Task: estimate the r²SCAN result for O6 V2 Zn1 in #12 (+2.4% biaxial strain parallel to (100), zero out-of-plane strain) (remark: doubtful: this method may have relaxed the cell to another structure than the given one).
Answer: theoretical energy band gap 2.79 eV
In the lab, O6 V2 Zn1 (C2) shows an optical gap of 2.09 eV (from a Tauc plot for an indirect gap, at an unstated temperature, by diffuse reflectance, on a powder).

Q: What does MACE-MPA-0 (machine-learned potential) give for Fe1 Nd1 Ni4 in #187 (-3.6% [0001] uniaxial strain)?
A: The mean atomic volume is 14.3 Å3/atom.

Q: What does GGA-PBE give for L12 ScIn3?
A: The density of states within about 0.2 eV of the Fermi energy is 0.498 states/eV per atom.

Q: What does GFN1-xTB (tight binding) give for Al4 As1 P2 Sb1 in #8 (+3% [010] uniaxial strain)?
A: The mean atomic volume is 22.4 Å3/atom.

Q: What does revPBE+D3 give for Cd4 Se1 Te5 Zn2 in #25?
A: The theoretical min. direct gap is 0.768 eV.

Task: estimate the GGA-PBEsol result for a 2D slab of In2 S4 Zn1 (under an in-plane biaxial strain of -2.4%).
Answer: theoretical energy band gap 0.00 eV

Q: What does PET-MAD-S 1.6 (machine-learned potential) give for Cd1 S1 Se1 Zn1 in #25?
A: The mean atomic volume is 23.9 Å3/atom.

Q: What does DFT-LDA give for Al1 Ga3 N6 Sc2 in #10?
A: The heat of formation is -1.18 eV atom⁻¹.

Task: estimate the PET-MAD-S 1.6 (machine-learned potential) result for Os1 S2 in #205 (cell parameters taken from FeS2).
Answer: bulk modulus 326 GPa

Q: What does DFT-LDA give for TaReS4 in P-6m2?
A: The density of states within about 0.2 eV of the Fermi energy is 0.711 states/eV per atom and the max. atomic spin moment m_s is 0.001 Bohr magnetons.

Q: What does SCAN give for cubic CsMnF3 in #221?
A: The theoretical energy band gap is 4.37 eV.

Task: estimate the GGA-PBE result for NaMgAlSe3 in C2/c (remark: doubtful: it includes the strain energy of another functional's geometry).
Answer: heat of formation -0.89 eV atom⁻¹